Computed values

Calculations on HfTa3C2 (P-3m1) with DFT (r2SCAN) yield a bulk modulus of 233 GPa.
Calculations on monoclinic calcium gallium tin nitride (Ca2GaSnN) (P2_1/m) with r2SCAN+rVV10 yield a bulk modulus of 55 GPa.
Calculations on monoclinic intermetallic Ca2Ag3Ga (Cm) with DFT (r2SCAN) yield a bulk modulus of 56 GPa.
With DFT (r2SCAN), we obtain for tetragonal ordered Hg0.8Cd0.2Se (I-4) a bulk modulus of 50 GPa.
Calculations on cubic lead platinum telluride (PbPtTe) (P2_13) with r2SCAN+rVV10 yield a bulk modulus of 97 GPa.
With DFT (r2SCAN), we obtain for orthorhombic intermetallic TcNi2 (Immm) a bulk modulus of 272 GPa.
Calculations on cubic intermetallic Mg4PdGa (F-43m) with DFT (r2SCAN) yield a bulk modulus of 57 GPa.
With r2SCAN+U+rVV10, we obtain for Ni-diopside (CaNiSi2O6) a bulk modulus of 131 GPa. When it is measured, the bulk modulus is 124 GPa (single crystal, single-crystal X-ray P-V data to 7.76 GPa).
Calculations on AgCuCdGeSe4 (I-4) with r2SCAN+rVV10 yield a bulk modulus of 62 GPa.
Calculations on orthorhombic intermetallic Y3Cu4Sn4 (Immm) with r2SCAN+rVV10 yield a bulk modulus of 92 GPa.
With r2SCAN+U, we obtain for monoclinic zinc nickel tungsten oxide (ZnNiW2O8) (P2/c) a bulk modulus of 169 GPa.
Calculations on orthorhombic perovskite strontium zirconium oxide (Pnma) with r2SCAN+rVV10 yield a bulk modulus of 163 GPa. Experiment gives it a bulk modulus of 157 GPa (powder, quoted from McKnight et al. and Knight and Bull).
With r2SCAN+rVV10, we obtain for CuCd2AlSe4 (I-4) a bulk modulus of 63 GPa.
Calculations on rhombohedral intermetallic LiSr2Rh (R3m) with r2SCAN+rVV10 yield a bulk modulus of 22 GPa.
With r2SCAN+rVV10, we obtain for NaCl-type ThGe a bulk modulus of 93 GPa.
Calculations on Sc5Sb2Te (Pnma) with r2SCAN+rVV10 yield a bulk modulus of 81 GPa.